Calculations on Ni$_{2}$PPd [Cmcm, No. 63] with r2SCAN yield a volume of 11.8 Å3/atom.

With r2SCAN, we obtain for AlLiO$_{6}$Pd$_{2}$ [C2/m, No. 12] a volume of 11.1 Å3/atom.

Calculations on Sr2MnWO6 [I4/m] with r2SCAN+U yield a largest local moment of 4.20 Bohr magnetons, a saturation magnetisation μ_0M_s of 0.00 T and a ferromagnetic stabilization energy relative to the lowest competing magnetic order of -8 meV per magnetic atom. As measured, Sr2MnWO6 (P21/c) has an ordered moment of 4.54 μB (for Mn, 2.4 K, neutron powder diffraction).

Calculations on F$_{3}$MnO [P4$_{2}$/mnm, No. 136] with r2SCAN+rVV10 yield a volumetric mass density of 3.77 g cm⁻³, an energy of cohesion of 3.81 eV atom⁻¹ and an electronic DOS g(E$_{F}$) of 0.159 per eV per atom.

With r2SCAN, we obtain for CdFeMo$_{2}$O$_{8}$ [P2, No. 3] a computed direct gap E$_{g}$^dir of 0.28 eV.

With r2SCAN, we obtain for FePZr [Pnma, No. 62] a volumetric mass density of 6.77 g cm⁻³, an energy above the convex hull of competing phases of 22 meV per atom, an energy of cohesion of 5.60 eV atom⁻¹ and an electronic DOS g(E$_{F}$) of 0.41 per eV per atom.

With r2SCAN, we obtain for CoFeTi$_{2}$ [Fm$\bar{3}$m, No. 225] a volume of 13.2 Å3/atom.

With G0W0 with the Bethe-Salpeter equation (from r2SCAN), we obtain for cubic perovskite lithium barium hydride (remark: estimated for the indirect exciton, with the direct one at 4.45 eV) a computed G0W0+BSE optical gap of 4.07 eV.

With HSE06, we obtain for F$_{6}$InNa$_{2}$Tl [Pc, No. 7] a computed direct gap E$_{g}$^dir of 5.76 eV.

With PBEsol+DMFT at 600 K with a fixed double counting, paramagnetic, we obtain for CoPRu [Pnma, No. 62] (double counting: fixed, kelvin: 600) a charge gap of the paramagnetic DMFT solution of 0.0 eV, a m*/m$_{DFT}$ from DMFT of 1.4, a Sommerfeld constant per formula unit calculated within DMFT of 13.7 mJ/(mol K²), a largest long-lived local moment of the paramagnet along a single axis from dynamical mean-field theory of 0.3 Bohr magnetons and a largest equal-time local moment ⟨m_z²⟩^(1/2) from dynamical mean-field theory (DMFT) of 1.50 Bohr magnetons.

With r2SCAN, we obtain for Ca$_{2}$S$_{5}$V$_{3}$ [P4$_{2}$/m, No. 84] a magnetic moment of 0.00 μB per atom.

Calculations on ordered K$_{0.5}$Na$_{0.5}$AlH$_{4}$ [R$\bar{3}$, No. 148] with HSE06 yield a computed direct gap E$_{g}$^dir of 6.29 eV.